Simulation summary

DFT-r2SCAN gives TaNbMo2 in C2/m, No. 12 a density of electronic states g(E) within roughly 0.2 eV on either side of the Fermi level of 0.635 states/eV per atom and a mean Fermi velocity ⟨vF⟩ of 6.928 10⁵ m/s.

optB88-vdW gives cesium silver bismuth chloride double perovskite a wavenumber of the lowest-lying optical phonon at the Brillouin zone centre (negative if imaginary) of -31.16 cm⁻¹.

DFT-PBEsol gives SnSi4C5 in P3m1, No. 156 a formation energy per atom of 0.04 eV atom⁻¹.

PBE+D3(BJ) gives BiSb3Se6 in Cm a Se-site bond distance averaged over the first neighbor shell of 2.909 Å.

DFT (LDA) predicts that HgMn3Te4 in P-3m1 (no spin) has a density of electronic states g(E) within roughly 0.4 eV on either side of the Fermi level of 1.141 states/eV per atom.

DFT-PBEsol predicts that Hf2SnGeO8 in Immm, No. 71 ((100) biaxial strain, ε = -0.5%) has a volume of 11.6 Å3/atom.

DFT-PBE predicts that Al3InAs4 in P-43m, No. 215 has a wavenumber of the lowest-lying optical phonon at the Brillouin zone centre (negative if imaginary) of 69.29 cm⁻¹ and a birefringence Δn (ne − no) of 0.000.

DFT (LDA) predicts that Pb2SSe in P3m1, No. 156 has a C44 of 13.64 GPa.

HSE06@PBE predicts that Al4P3As in Amm2, No. 38 has a theoretical band gap of 2.02 eV.

MACE-MPA-0 (machine-learned potential) gives Bi4PO4Br in C2/m, No. 12 a volume of 20.5 Å3/atom.

DFT-r2SCAN predicts that HfMoN2 in P-3m1 (remark: doubtful: it includes the strain energy of another functional's geometry) has a formation energy per atom of -1.00 eV atom⁻¹.

DFT-PBE predicts that Sc3Ga2N5 in I4/mmm, No. 139 has a density of 5.260 g cm⁻³, a mean nearest-neighbour (NN) spacing of 2.110 Å, a lattice parameter along the a axis of 3.168 Å, a lattice parameter c of 21.66 Å and a mean Ga-site bond distance (CN = 6) of 2.184 Å.

DFT-PBE gives Pd4GeSi in P-6, No. 174 ((0001) biaxial strain, ε = -1.5%) a volume of 14.8 Å3/atom.

HSE06@PBE predicts that BaB2S4 in Cc, No. 9 (biaxially strained by +2.4% in the (100) plane, cell otherwise fixed) has a theoretical band gap of 3.64 eV.

DFT-r2SCAN gives CdSnGe2O7 in C2 (-1.6% biaxial strain in the (001) plane) a directionally averaged hole effective mass (harmonic mean) of 2.251 m_0, a strain energy per atom of 3.808 meV atom⁻¹ and an average in-plane normal stress (+ tensile, − compressive) of -2.759 GPa.

DFT-PBE predicts that PbSi5Ge6 in P3m1, No. 156 has a formation energy per atom of 0.13 eV atom⁻¹.

DFT-PBEsol predicts that MgZnO2 in Cm (-3% biaxial strain in the (001) plane) (remark: doubtful) has a directionally averaged hole effective mass (harmonic mean) of 0.931 m_0.

DFT-PBEsol gives BaPbHfZrO6 in Pmmm, No. 47 ((001) biaxial strain, ε = +1.5%) a lattice parameter along the a axis of 4.215 Å, a unit-cell edge length b of 5.804 Å, a lattice parameter c of 5.958 Å, a density of 8.091 g cm⁻³, a mean nearest-neighbour (NN) spacing of 2.247 Å and a shortest Pb–neighbor distance in the first coordination shell of 2.902 Å.

Measurements on unstrained HfAl3 (I4/mmm) find a = 3.99, c = 17.15 Å (X-ray diffraction) and a density of 6.31 g/cm³ (X-ray). DFT-r2SCAN predicts that D023 hafnium trialuminide ((110) biaxial strain, ε = +3%) has a lattice parameter along the a axis of 4.015 Å, a lattice parameter c of 17.57 Å, a density of 6.088 g cm⁻³, a mean nearest-neighbour (NN) spacing of 2.784 Å, a shortest Al–neighbor distance in the first coordination shell of 2.784 Å and a longest center-to-vertex distance in the Al coordination polyhedron of 3.046 Å.

MACE-MPA-0 (machine-learned potential) predicts that GeY2O4 in I4/mmm, No. 139 has a wavenumber of the lowest-lying optical phonon at the Brillouin zone centre (negative if imaginary) of -151.3 cm⁻¹.

r2SCAN+SOC gives Mo3CrN4 in P-6m2 (-1.6% biaxial strain in the (0001) plane) a volume of 9.3 Å3/atom.

When Al3GaO6 (alloy, R-3c) is measured, the band gap is 7.88 eV (film, XPS energy-loss onset). DFT-PBEsol gives Al3GaO6 in R3, No. 146 a theoretical band gap of 4.77 eV.

DFT-PBE predicts that YAlO3 in C2/m (remark: doubtful) has a directionally averaged hole effective mass (harmonic mean) of 1.354 m_0.

DFT-PBEsol predicts that HfPtNi2Si4 in Pm, No. 6 has a formation energy per atom of -0.56 eV atom⁻¹.

rigid-ion Morse (force field) gives GeSiO4 in I-4 (remark: doubtful) a C44 of 62.72 GPa, a Poisson's ratio (Voigt–Reuss–Hill average) of 0.350, a longitudinal wave speed cL in a polycrystal of 8.585 km s⁻¹, a polycrystalline shear wave velocity of 4.124 km s⁻¹ and an elastic Debye temperature θD of 518.5 K.

PET-OMat-S (machine-learned potential) predicts that EuNi2GaSi in I4mm, No. 107 has a Voigt–Reuss–Hill shear modulus of 32.29 GPa, an E_VRH of 86.66 GPa, a C11 of 140.4 GPa, a C12 of 45.76 GPa, a C13 of 84.13 GPa and a C33 of 116.3 GPa.

DFT-PBEsol gives a two-dimensional structure of CrFeBr4 (remark: not the ground state) a work function Φ of 4.58 eV.

GW (G0W0 from LDA) gives CuAu-ordered AlGaAs2 in P-4m2 a theoretical lowest direct bandgap of 1.273 eV.

DFT (LDA) gives a two-dimensional structure of gold monoiodide (AuI) (remark: doubtful) a me* of 1.51 m_0.

PET-OMat-S (machine-learned potential) gives CdZnTe2 in P3m1, No. 156 a volume of 32.9 Å3/atom.

DFT-PBEsol predicts that Zr8Al2C3N3 in P-3m1, No. 164 has a volume of 14.5 Å3/atom.

PBE+D3(BJ) gives NbMoS3Se in P3m1 (+0.5% uniaxial strain along [1-100]) a volume of 18.6 Å3/atom.